Simulation summary

Calculations on the (100) In$_3$Sc$_2$ surface (space group P4/m) (3.5 Å thick film) with PBEsol yield a work function of 3.87 eV.
Calculations on yttrium-site zirconium (next to 1 Sn, 6 Y and 7 Zn) in SnZn$_3$Y$_4$ (space group R$\bar{3}$m) (site fraction 1/16) with r2SCAN yield a density of states within about 0.4 eV of the Fermi level of 0.586 states/eV per atom.
Experimentally, ReO3 (Pm-3m) has a volume of 13.02 Å³/atom (diffraction). With PBEsol, we obtain for rhenium trioxide (space group P6/mmm) a volume of 10.2 Å³/atom.
Calculations on a neutral vacancy on the oxygen sublattice in GaLaOSe$_2$ (space group Pca2$_1$) (periodic cell with 40 atoms) with r2SCAN yield a calculated widest gap near the Fermi level of 0.860 eV and a calculated gap between filled and empty levels of 0.568 eV.
With TASK, we obtain for CrWB (space group Immm) a calculated band gap of 0.00 eV.
Calculations on the (110) surface of TiVC (space group I41md) (6.4 Å film) with PBEsol yield a surface energy of 2.33 J/m2.
Calculations on Ti6CoS2 (space group P-62m) with PBEsol+DMFT yield a calculated band gap of 0.00 eV.
Calculations on GaCsO$_2$ (space group C2/m) with mBJ yield a hole mass (harmonic mean over directions) of 1.051 m_e.
With r2SCAN, we obtain for AuBiTe3 (space group Cmc21) a hole mass (harmonic mean over directions) of 0.382 m_e.
With HSEsol, we obtain for a (11-20) film of Ti2GaN (about 9 Å thick (on the ordered crystal's own axes), with Hf for the outermost Ti) a largest spin moment on one atom of 0.086 μB.
With r2SCAN, we obtain for gallium-site germanium (site 2 of 3) in Ga$_6$InP$_7$ (space group P1) (site fraction 1/12) a lattice constant a of 5.501 Å, a lattice constant b of 6.762 Å, a lattice constant c of 8.807 Å, a mean distance from the doped site to its 4 nearest neighbours of 2.395 Å and a change in volume per atom of 0.756 %.
Calculations on the neutral point defect Vac_Te in Hg4SSeTe2 (space group I-42m) (32-atom cell, from the pure elements) with r2SCAN yield a formation energy of 2.47 eV.
Calculations on the (010) MgSbSe$_2$I surface (space group C2/m) (6.1 Å thick film) with r2SCAN yield a surface energy of 0.52 J/m2.
With r2SCAN, we obtain for silver-site magnesium in AgCrY$_2$C (space group P4/mmm) (site fraction 1/6) a density of states within about 0.4 eV of the Fermi level of 0.409 states/eV per atom, a spin polarisation near the Fermi level of -7.78 %, a net spin moment of the cell of 15.12 μB and a largest spin moment on one atom of 2.502 μB.
Calculations on a neutral Te-on-Pb antisite (site 3 of 7) in Pb7S3Se3Te (space group Cm) (42-atom cell) with PBEsol (remark: doubtful: it relaxed to a cell whose proportions differ from the given one's by over 8%) yield a calculated gap between filled and empty levels of 0.000 eV.
With MACE-MPA-0 (machine-learned potential), we obtain for Zr2V2CuAg3Ga8 (space group Fmm2) a transverse speed of sound in a polycrystal of 2.333 km/s and an elastic Debye temperature of 302.9 K.